When cubic CaVO3 (at 6 gigapascals) is calculated with DFT (LDA) (remark: doubtful), the largest single-site spin moment (m_max) is 0.000 Bohr magnetons. We ran DFT-r2SCAN on Ge2STe (No. 8) (biaxial ε_∥ = +2%, (001) plane) and found that its E_strain is 2.746 meV atom⁻¹ and its direction-averaged in-plane stress σ_ip (positive for tension) is 0.943 GPa. We ran HSE06@PBE on cubic perovskite CsCaBr3 (Pm-3m) and found that its calculated E_g (direct) is 5.910 eV. We ran DFT-PBEsol on YSc4In3N8 (Pm) (+1% biaxial strain in the (001) plane) and found that its mean atomic volume is 12.3 A^3/atom. When L12 Ni3Au is calculated with DFT-r2SCAN, the mean atomic volume is 12.3 A^3/atom. We ran DFT-PBEsol on Y2TaNbO8 (C2) (-1.2% uniaxial strain along [100]) and found that its a is 6.876 Å, its lattice constant b is 10.93 Å, its length of lattice vector c is 5.032 Å, its crystallographic density D_x is 6.669 g cm⁻³, its avg. NN distance r_NN is 1.958 Å and its d_min(Nb–first shell) is 1.849 Å. When CsKZnSe2 (No. 115) is calculated with vdW-DF-C09, the mean atomic volume is 31.7 A^3/atom. In the lab, ScN (Fm-3m) shows a volume of 10.94 Å³/atom (diffraction). We ran PET-MAD-S 1.6 (machine-learned potential) on scandium(III) nitride (ScN) (No. 194) and found that its mean atomic volume is 13.3 A^3/atom. Experimentally, Ba2ScTaO6 (Fm-3m) has a band gap of 4.66 eV (powder, diffuse reflectance). We ran DFT-HSE06 on Ba2ScTaO6 (Pmm2) and found that its calculated E_g (direct) is 2.635 eV. When TaVN2 (No. 156) (at 4.5 gigapascals) is calculated with DFT-PBEsol, the ΔV/V is -1.733 %. In the lab, LiI (Fm-3m) shows an electronic permittivity of 3.8 (tabulated) and a refractive index of 1.955 (at 589.3 nm). We ran DFT-PBE on LiI (Fm-3m) and found that its ⟨ε_∞⟩ is 4.123, its orientationally averaged refractive index in the long-wavelength limit is 2.031 and its Δn (n_e − n_o) is 0.000. We ran PET-OMat-S (machine-learned potential) on EuAg3 (No. 225) and found that its lowest zone-center optical phonon frequency (negative if imaginary) is 65.91 cm^-1. We ran DFT-PBEsol on gadolinium scandium oxide (GdScO3) (No. 156) and found that its directional harmonic mean hole mass ⟨1/m_h*⟩⁻¹ is 0.969 m_0 and its largest single-site spin moment (m_max) is 6.766 Bohr magnetons. We ran DFT-r2SCAN on Pb2HfTiO6 (No. 99) (remark: doubtful: it includes the strain energy of another functional's geometry) and found that its E_form is -2.65 eV/atom. We ran DFT-PBEsol on alpha-SnSe (Pnma) (+2.4% biaxial strain in the (100) plane, other dimensions held) and found that its m_e* is 0.18 m_0. We ran PBE+D3(BJ) on HfPtSe4 (P2/m) (-1.6% biaxial strain in the (100) plane) and found that its a is 5.965 Å, its lattice constant b is 3.683 Å, its length of lattice vector c is 6.011 Å, its crystallographic density D_x is 8.678 g cm⁻³, its avg. NN distance r_NN is 2.571 Å and its d_min(Pt–first shell) is 2.539 Å.